* delafossite CuYO<sub>2</sub> (R-3m): DFT (PBEsol) mean atomic volume 15 Å³/atom
* rhombohedral Mg<sub>3</sub>Zn<sub>2</sub>O<sub>5</sub> (R-3m), pressure: 8 GPa: DFT (PBE) mean atomic volume 9 Å³/atom
* tetragonal YFe<sub>4</sub>B<sub>4</sub> (P4<sub>2</sub>/n): DFT (PBE) mean atomic volume 10 Å³/atom
* hexagonal Ni<sub>2</sub>SSe (P-6m2): DFT (PBE) mean atomic volume 15 Å³/atom
* trigonal PtRhNiAl<sub>3</sub> (P3m1): SevenNet-0 (machine-learned potential) mean atomic volume 14 Å³/atom
* monoclinic WMoGeSi<sub>3</sub> (Cm), (001) biaxial strain, ε = +3%: PET-MAD-S 1.6 (machine-learned potential) mean atomic volume 14 Å³/atom
* α-nickel(II) sulfide, (0001) biaxial strain, ε = -2.4%: PET-OMat-S (machine-learned potential) mean atomic volume 13 Å³/atom [measured: unstrained NiS (P63/mmc): volume = 13.71 Å³/atom (300 K, diffraction)]
* platinum: GFN1-xTB (tight binding) mean atomic volume 17 Å³/atom [measured: volume = 15.08 Å³/atom (diffraction)]
* tetragonal Sc<sub>2</sub>O<sub>2</sub>Te (I4/mmm): DFT (r2SCAN) mean atomic volume 16 Å³/atom
* orthorhombic Nb<sub>2</sub>S<sub>5</sub> (Pmmn): AM05 mean atomic volume 28 Å³/atom
* cubic BaPtP (P2<sub>1</sub>3): DFT (PBEsol) mean atomic volume 23 Å³/atom
* trigonal VHfTaC<sub>3</sub> (P-3m1), uniaxially strained by -0.8% along [0001]: DFT (PBE) mean atomic volume 11 Å³/atom
* tetragonal chromium disilicide (I4/mmm): MACE-MPA-0 (machine-learned potential) mean atomic volume 12 Å³/atom [measured: CrSi2 (P6422): volume = 12.02 Å³/atom (diffraction)]
* CdIn2Se4 (Aem2): MACE-MPA-0 (machine-learned potential) mean atomic volume 31 Å³/atom
* monoclinic Pb<sub>2</sub>Si<sub>2</sub>Se<sub>3</sub>Te<sub>3</sub> (Cm): DFT (LDA) mean atomic volume 26 Å³/atom
* titanium nitride, uniaxially strained by -1.5% along [001]: DFT (PBE) mean atomic volume 10 Å³/atom [measured: unstrained TiN (Fm-3m): volume = 9.49 Å³/atom (diffraction)]
* ordered InTe<sub>0.25</sub>Se<sub>0.25</sub>S<sub>0.5</sub> (Pm, No. 6): MACE-MPA-0 (machine-learned potential) (remark: doubtful: it relaxed to a cell whose proportions differ from the given one's by over 8%) mean atomic volume 29 Å³/atom
* CuO (P42/mmc), at 6 GPa: PET-MAD-S 1.6 (machine-learned potential) mean atomic volume 10 Å³/atom [measured: CuO (C2/c) at ambient pressure: volume = 10.11 Å³/atom (diffraction)]
* tetragonal Fe<sub>2</sub>LuSi<sub>2</sub> (I4/mmm): DFT (PBE) mean atomic volume 15 Å³/atom
* tetragonal LiZnH<sub>2</sub> (P4/mmm): vdW-DF mean atomic volume 10 Å³/atom
* gallium nitride, pressure: 3 GPa: GFN1-xTB (tight binding) mean atomic volume 13 Å³/atom [measured: GaN (P63mc) at ambient pressure: volume = 11.52 Å³/atom (diffraction)]
* InGaSe3 (P63/mmc): MACE-MPA-0 (machine-learned potential) mean atomic volume 26 Å³/atom
* Nb2WMoS8 (Cm): DFT (LDA) mean atomic volume 18 Å³/atom
* hexagonal tungsten dinitride (P-6m2), uniaxially strained by -1% along [1-100]: SevenNet-0 (machine-learned potential) mean atomic volume 10 Å³/atom [measured: unstrained WN2 (R-3m): volume = 13.18 Å³/atom (diffraction)]
* PbAl2ZrO6 (Imm2): DFT (PBEsol) mean atomic volume 11 Å³/atom
* cubic Ca<sub>3</sub>ZnO<sub>4</sub> (Pm-3m): DFT (PBE) mean atomic volume 13 Å³/atom
* tetragonal LuBa<sub>2</sub>Cu<sub>3</sub>O<sub>6</sub> (P4/mmm), (110) biaxial strain, ε = +1%: DFT (PBEsol) mean atomic volume 14 Å³/atom [measured: unstrained LuBa2Cu3O6 (P4/mmm): volume = 14.55 Å³/atom (diffraction)]
* rhombohedral Bi<sub>2</sub>RuFeO<sub>6</sub> (R3), (0001) biaxial strain, ε = +3%: DFT (PBEsol) mean atomic volume 12 Å³/atom
* orthorhombic BaSrZr<sub>2</sub>O<sub>6</sub> (Pmm2): RPBE mean atomic volume 15 Å³/atom
* ilmenite TiFeO<sub>3</sub>: SevenNet-0 (machine-learned potential) mean atomic volume 11 Å³/atom [measured: volume = 10.53 Å³/atom (diffraction)]
* monoclinic Sn<sub>2</sub>Ge<sub>3</sub>Si<sub>3</sub> (Pm): DFT (r2SCAN) mean atomic volume 25 Å³/atom
* Pb2TiNbO6 (P4/mmm): DFT (PBEsol) mean atomic volume 13 Å³/atom